{"compound": "SrMn(CO3)2", "space_group": "P-1", "method": "r2SCAN+U", "formation energy from the elements [eV atom⁻¹]": -2.17}
{"compound": "Fe3Si", "space_group": "Pm-3n", "method": "DFT (r2SCAN)", "maximum atomic magnetic moment μ_max [μB]": 2.64, "net magnetization [T]": 1.91, "magnitude of the spin polarisation P at the Fermi energy [%]": 12, "FM stabilisation energy against the most favourable competing order [meV per magnetic atom]": 175, "experimental value": "Fe3Si (Fm-3m): ordered moment 1.2 μB (for Fe), saturation magnetisation 1.24 T"}
{"compound": "ordered Rb0.75Li0.25BF4 (010)", "space_group": "Pm", "method": "DFT (r2SCAN)", "specific surface energy [J/m^2]": 0.16}
{"compound": "Fe3O4F", "space_group": "Cmcm", "method": "DFT (r2SCAN)", "net magnetization [Bohr magnetons per atom]": 0.00}
{"compound": "beta-TaON", "method": "r2SCANh", "calculated minimum direct energy gap [eV]": 3.30, "calculated electronic band gap E_g with SOC included [eV]": 3.06, "mass per unit volume [g/cc]": 11.02, "energy above the convex hull of competing phases [meV/atom]": -55, "experimental value": "smallest direct gap 2.67 eV (powder, optical), band gap 2.4 eV (powder, diffuse reflectance)"}
{"compound": "FeIn2Te4", "space_group": "Pmn21", "method": "DFT (r2SCAN)", "maximum atomic magnetic moment μ_max [μB]": 3.32, "net magnetization [T]": 0.00, "FM stabilisation energy against the most favourable competing order [meV per magnetic atom]": -95}
{"compound": "NiPd2 (010)", "space_group": "Immm", "method": "DFT (r2SCAN)", "specific surface energy [J/m^2]": 1.89}
{"compound": "AlSi2Bi", "space_group": "P1", "method": "r2SCAN+rVV10", "formation energy from the elements [eV atom⁻¹]": 0.08}
{"compound": "La2AlWN5", "space_group": "P4_2/mbc", "method": "DFT (r2SCAN)", "calculated bandgap [eV]": 1.00}
{"compound": "Ni2FeGa", "space_group": "Fm-3m", "method": "DFT (r2SCAN)", "mass per unit volume [g/cc]": 8.68, "energy above the convex hull of competing phases [meV/atom]": 29, "E_coh [eV atom⁻¹]": 4.44, "total density of states (TDOS) at E_F [per eV per atom]": 0.92}
{"compound": "Ni2B (312)", "space_group": "I4/mcm", "system": "spin polarization neglected", "method": "DFT (r2SCAN)", "E_vac − E_F [eV]": 5.10}
{"compound": "SiSO4", "space_group": "C2", "method": "r2SCAN+rVV10", "calculated bandgap [eV]": 3.05}
{"compound": "GeTcO4", "space_group": "I4_1md", "system": "transition: Néel", "method": "HSE06 fit to orders, Monte Carlo", "antiferromagnetic ordering temperature T_N by HSE06 total-energy mapping [K]": 185}
{"compound": "NiCr3O6", "space_group": "I41/amd", "method": "r2SCAN+U", "atomic volume [Å3/atom]": 10.8}
{"compound": "HfTi2O5", "space_group": "Cmcm", "method": "hybrid DFT (HSE06)", "formation energy from the elements [eV atom⁻¹]": -3.28}
{"compound": "alpha-TiO", "method": "r2SCAN+U", "maximum atomic magnetic moment μ_max [μB]": 0.75, "net magnetization [T]": 0.00, "magnitude of the spin polarisation P at the Fermi energy [%]": 0.00}
{"compound": "NiV2O4", "space_group": "Imma", "method": "r2SCAN+U", "maximum atomic magnetic moment μ_max [μB]": 1.62, "net magnetization [T]": 0.32, "FM stabilisation energy against the most favourable competing order [meV per magnetic atom]": -59}
{"compound": "TiNi", "space_group": "P2/m", "system": "spin polarization neglected", "method": "DFT (r2SCAN)", "atomic volume [Å3/atom]": 13.2, "experimental value": "TiNi (P21/m): volume 13.73 Å³/atom (diffraction)"}
{"compound": "Ta2VC2", "space_group": "R-3m", "method": "DFT (r2SCAN)", "net magnetization [Bohr magnetons per atom]": 0.00}
{"compound": "AgGeSb2", "space_group": "P6_3/mmc", "method": "r2SCAN+rVV10", "atomic volume [Å3/atom]": 23.7}
{"compound": "ZnNiCoScO5", "space_group": "P3m1", "method": "r2SCAN+U", "remark": "the magnetic order is undecided", "maximum atomic magnetic moment μ_max [μB]": 1.72, "net magnetization [T]": 0.00}
{"compound": "Ga2IrO5", "space_group": "C2/m", "method": "DFT (r2SCAN)", "net magnetization [Bohr magnetons per atom]": 0.00}
{"compound": "Mg4VO5", "space_group": "I4/mmm", "method": "hybrid DFT (HSE06)", "calculated minimum direct energy gap [eV]": 3.82}
{"compound": "BaO", "space_group": "Amm2", "method": "DFT (r2SCAN)", "formation energy from the elements [eV atom⁻¹]": -2.42, "experimental value": "BaO (rock-salt, Fm-3m): formation enthalpy -556.6 kJ/mol (298 K)"}
{"compound": "Bi3S5", "space_group": "C2/m", "method": "r2SCAN+rVV10", "atomic volume [Å3/atom]": 25.8}
{"compound": "B5C2", "space_group": "C2", "method": "DFT (r2SCAN)", "mass per unit volume [g/cc]": 2.70, "energy above the convex hull of competing phases [meV/atom]": 59, "E_coh [eV atom⁻¹]": 6.65}
{"compound": "CaSi2O5", "space_group": "Pbam", "method": "DFT (r2SCAN)", "G [GPa]": 126, "modulus of elasticity [GPa]": 314}
{"compound": "(NH4)2Rb3Al4TaF22", "space_group": "P1", "method": "DD-r2SCANH with spin-orbit coupling", "energy by which the lowest direct gap exceeds the band gap with the DD-r2SCANH functional [eV]": 0.00}
{"compound": "Mg2Cr2S5", "space_group": "Cmc21", "method": "r2SCAN+rVV10", "remark": "the magnetic order is undecided", "net magnetization [Bohr magnetons per atom]": 0.67}
{"compound": "Sr2PtPI", "space_group": "R3m", "method": "r2SCAN+rVV10", "atomic volume [Å3/atom]": 27.9}
{"compound": "CoZn2In", "space_group": "P2_1", "method": "DFT (r2SCAN)", "calculated bandgap [eV]": 0.00}
{"compound": "CaMnTiN3", "space_group": "P4/nmm", "method": "DFT (r2SCAN)", "formation energy from the elements [eV atom⁻¹]": -1.16}